Experimentally, WN2 (R-3m) has a volume of 13.18 Å³/atom (diffraction).
Q: What does DFT-PBEsol give for WN2 (space group No. 194)?
A: The average volume per atom is 9 Å3/atom.

Q: What does DFT (LDA) give for GaBP2 (space group P3m1)?
A: The average volume per atom is 15 Å3/atom.

Task: estimate the DFT-PBEsol result for CuAgMg (space group No. 74) (+1% uniaxial strain parallel to [010]).
Answer: average volume per atom 16 Å3/atom

Experimentally, MgO (Fm-3m) has a volume of 9.34 Å³/atom (300 K, diffraction).
Q: What does rigid-ion Morse (force field) give for wurtzite MgO (space group No. 186)?
A: The average volume per atom is 12 Å3/atom.

Q: What does DFT-PBEsol give for Al7Li (space group No. 187)?
A: The average volume per atom is 16 Å3/atom.

Task: estimate the PBE+U result for Ga2Mn2O5 (space group No. 46).
Answer: average volume per atom 11 Å3/atom

Task: estimate the PET-MAD-S 1.6 (machine-learned potential) result for CuPt-ordered Ga2PAs (space group R3m) (+1.5% biaxial strain in the (0001) plane).
Answer: average volume per atom 22 Å3/atom

Task: estimate the DFT-PBEsol result for Sn2CoAu2Pd3 (space group No. 25) (remark: not the ground state).
Answer: average volume per atom 16 Å3/atom

Task: estimate the DFT (LDA) result for Pt2O (space group No. 164).
Answer: average volume per atom 13 Å3/atom

Q: What does DFT-PBEsol give for Be2Cd4S3Se3 (space group No. 156)?
A: The average volume per atom is 23 Å3/atom.

Measurements on unstrained AlSb (F-43m) find a volume of 28.86 Å³/atom (diffraction).
Q: What does AM05 give for wurtzite AlSb (biaxially strained by +0.5% in the (11-20) plane)?
A: The average volume per atom is 30 Å3/atom.

Q: What does SevenNet-0 (machine-learned potential) give for Zn2MgO3 (space group No. 164) (biaxially strained by +3% in the (0001) plane)?
A: The average volume per atom is 10 Å3/atom.

Task: estimate the PET-MAD-S 1.6 (machine-learned potential) result for Al2Ga5InAs8 (space group No. 8).
Answer: average volume per atom 24 Å3/atom

Measurements on Ru2YGe2 (I4/mmm) find a volume of 17.56 Å³/atom (diffraction).
Task: estimate the DFT-PBEsol result for Ru2YGe2 (space group No. 139).
Answer: average volume per atom 17 Å3/atom

Q: What does DFT-PBEsol give for SnRuSr2O6 (space group No. 123) (remark: doubtful)?
A: The average volume per atom is 13 Å3/atom.

Task: estimate the DFT-PBE result for In5CuO8 (space group No. 216).
Answer: average volume per atom 14 Å3/atom

Task: estimate the MACE-MPA-0 (machine-learned potential) result for ordered Si3.5Ge1.5C2 (space group No. 44) (biaxially strained by -3% in the (001) plane) (remark: doubtful: it relaxed to a cell whose proportions differ from the given one's by over 8%).
Answer: average volume per atom 14 Å3/atom

Q: What does DFT-PBE give for VTa3Ti4C8 (space group No. 12) (+2.4% uniaxial strain parallel to [001])?
A: The average volume per atom is 11 Å3/atom.

Q: What does PBE+D3(BJ) give for Ta4MoS8 (space group P-3m1)?
A: The average volume per atom is 17 Å3/atom.

In the lab, unstrained NiO (Fm-3m) shows a volume of 9.08 Å³/atom (diffraction).
Task: estimate the DFT-PBEsol result for NiO (space group No. 166) (biaxially strained by +2.4% in the (11-20) plane).
Answer: average volume per atom 9 Å3/atom

Measurements on CrSi2 (P6422) find a volume of 12.02 Å³/atom (diffraction).
Q: What does PET-OMat-S (machine-learned potential) give for CrSi2 (space group P6422)?
A: The average volume per atom is 12 Å3/atom.

In experiments on PbTe (Fm-3m), the volume is 33.90 Å³/atom (diffraction).
Q: What does PET-OMAD-S (machine-learned potential) give for rock-salt PbTe (space group Fm-3m)?
A: The average volume per atom is 33 Å3/atom.

In the lab, unstrained ZnO (P63mc) shows a volume of 11.80 Å³/atom (diffraction).
Q: What does PET-OMAD-S (machine-learned potential) give for BCT-ZnO (biaxially strained by +0.5% in the (001) plane)?
A: The average volume per atom is 12 Å3/atom.

Task: estimate the CHGNet 0.3.0 (machine-learned potential) result for CuCo6 (space group No. 166) (biaxially strained by +1% in the (0001) plane).
Answer: average volume per atom 11 Å3/atom